Y2La2ON3 (Pm) by PBEsol => ΔE_f -2.00 eV/atom
MgSc2Pd3 (P4/mmm) by PBEsol => ΔE_f -0.84 eV/atom
GaAl3N4 (P-43m), +1.5% biaxial strain in the (001) plane by LAK => V/N 11.0 Å³ per atom
ZrPt2S2Te4 (P3m1), P = 1.5 GPa by HSE06 => mean density of states in a window of roughly ±0.2 eV centred on E_F 0.235 states/eV per atom
MoPt2 (Immm), -1% uniaxial strain along [100] by r2SCAN => V/N 15.0 Å³ per atom; vs experimental value: unstrained MoPt2 (Immm): volume 14.77 Å³/atom (diffraction)
Fr2PdH6 (Fm-3m) by r2SCAN+SOC => V/N 21.3 Å³ per atom
Sc3In2Sn (P4/mmm) by PET-MAD-S 1.6 (machine-learned potential) => V/N 22.2 Å³ per atom
CuAuF4 (C2/m) by LDA => V/N 12.4 Å³ per atom
AuIn3P2Te2 (P-4m2) by LDA => ΔE_f -0.16 eV/atom
Ga3BN2P2 (P-4m2), using the Al3BN2P2 cell parameters by HSE06 => calculated VBM–CBM gap 1.16 eV
Co2SbAsO2 (P21) by PBEsol => V/N 12.3 Å³ per atom
Sc2AuO2 (I4/mmm) by r2SCAN => V/N 14.7 Å³ per atom
W2B3 (Imm2) by PBEsol => mean density of states in a window of roughly ±0.2 eV centred on E_F 0.262 states/eV per atom, Voigt–Reuss–Hill shear modulus 239.5 GPa, modulus of elasticity (Hill average) 582.8 GPa, VRH Poisson's ratio 0.217, longitudinal sound velocity v_l (polycrystalline) 6.921 km s⁻¹, shear sound speed (polycrystalline) 4.162 km s⁻¹
Ti2AlC (R3m) by vdW-DF3-opt2 (remark: doubtful: it includes the strain energy of another functional's geometry) => ΔE_f -0.76 eV/atom
B20 RuGe, uniaxial [110] strain of -0.5% by MS2 => calculated VBM–CBM gap 0.22 eV; vs experimental value: unstrained RuGe (B20 cubic, P213): band gap 0.15 eV (ceramic, electrical resistivity)
IrNiIn4 (P4/mmm) by PET-OMat-S (machine-learned potential) => V/N 21.2 Å³ per atom
PdAuAgIn (Pmmm) by BLYP (remark: doubtful: it relaxed to a cell whose proportions differ from the given one's by over 8%) => mean density of states in a window of roughly ±0.2 eV centred on E_F 0.390 states/eV per atom, ⟨v_F⟩ 8.159 10⁵ m/s
Nb2MoO8 (P1), under biaxial strain of +0.8% in the (001) plane by HSE06 => calculated lowest direct band-gap energy E_dir 3.872 eV
InGaBAlAs4 (Pm) by r2SCAN => frequency of the lowest Γ-point optical mode (negative values denote imaginary frequencies) 51.91 cm-1
La3Zn2Sn (P4/mmm), using the La3Zn2Al cell parameters by r2SCAN => average nearest-neighbour interatomic distance 3.234 Å, mean distance d_avg of the 8 nearest atoms from the Sn site 3.380 Å
Heusler FeCo2Ge (Fm-3m) by HSE06 => mean density of states in a window of roughly ±0.2 eV centred on E_F 0.117 states/eV per atom, spin polarisation in the vicinity of the Fermi level 99.88 %, largest atomic spin magnetic moment 3.309 Bohr magnetons
ordered Hf0.5Zr0.5Se1.5Te0.5 (P3m1), uniaxial [1-100] strain of -0.75% by HSE06+D3(BJ) (remark: without LO-TO splitting) => highest phonon wavenumber at q = 0 (without LO–TO splitting) 270 cm-1
Ga3SbTe2 (P-3m1) by rMS-RPBEl => ΔE_f -0.11 eV/atom
La2YRh3C6 (C2) by rev-vdW-DF2 => mean density of states in a window of roughly ±0.4 eV centred on E_F 0.208 states/eV per atom